First-principles data

Compound & Symmetry & Case & Theory & Remark & Result & experimental value \\
\hline
Ti$_2$WB$_6$ & No. 166 & - & PET-OMat-S (machine-learned potential) & without LO-TO splitting & highest Γ-point phonon frequency 883 cm⁻¹ & - \\
CsCdGaCl6 & P312 & - & r2SCAN & doubtful & direction-averaged hole mass m$_h$ (harmonic mean) 3.211 m0 & - \\
Ti$_2$SiO & No. 160 & - & PBEsol & - & density of states within about 0.2 eV of the Fermi energy 0.690 states/eV per atom; average v$_F$ 2.439 10⁵ m/s & - \\
Tl2TiBr6 & C2/m & - & r2SCAN & - & volume per atom 31 Å³/atom & - \\
TiPt$_2$S$_3$Se$_3$ & No. 156 & biaxial ε$_∥$ = -4.5%, (0001) plane & optB88-vdW & - & volume per atom 21 Å³/atom & - \\
MgInBr2Cl & P4/mmm & - & HSE06 & - & calculated smallest valence-to-conduction band gap at the same k-point 3.562 eV; direction-averaged hole mass m$_h$ (harmonic mean) 0.546 m0 & - \\
Ir3Sn2Pb & R32 & - & HSE06 & - & volume per atom 20 Å³/atom & - \\
Au6P3Te2Se & Cm & - & PBEsol & - & density of states within about 0.4 eV of the Fermi energy 0.401 states/eV per atom & - \\
theta-Al$_2$O$_3$ & - & biaxial ε$_∥$ = +2%, (001) plane & r2SCAN & - & lattice parameter a 12.04 Å; unit-cell parameter b 2.968 Å; unit-cell edge length c 5.576 Å; crystal density 3.507 g/cm^3; nearest-neighbor distance averaged over all atoms 1.795 Å; minimum first-shell coordination distance d$_{min}$ of Al 1.755 Å & Al2O3 (C2/m): a = 11.854, b = 2.904, c = 5.622 Å (neutron powder diffraction, on the paper's own axes); unstrained Al2O3 (θ, monoclinic, C2/m): density 3.56 g/cm³ \\
perovskite-type Sc$_3$BIn & - & - & PBEsol & - & volume per atom 20 Å³/atom & volume 18.96 Å³/atom (diffraction) \\
CaSn$_2$Te$_3$ & No. 71 & in the CaPb$_2$Te$_3$ lattice & HSE06 & - & calculated smallest valence-to-conduction band gap at the same k-point 1.024 eV & - \\
CoIn$_2$Cu & No. 123 & - & HSE06 & not the ground state; doubtful: it relaxed to a cell whose proportions differ from the given one's by over 8% & magnetization M 0.5 μB/atom & - \\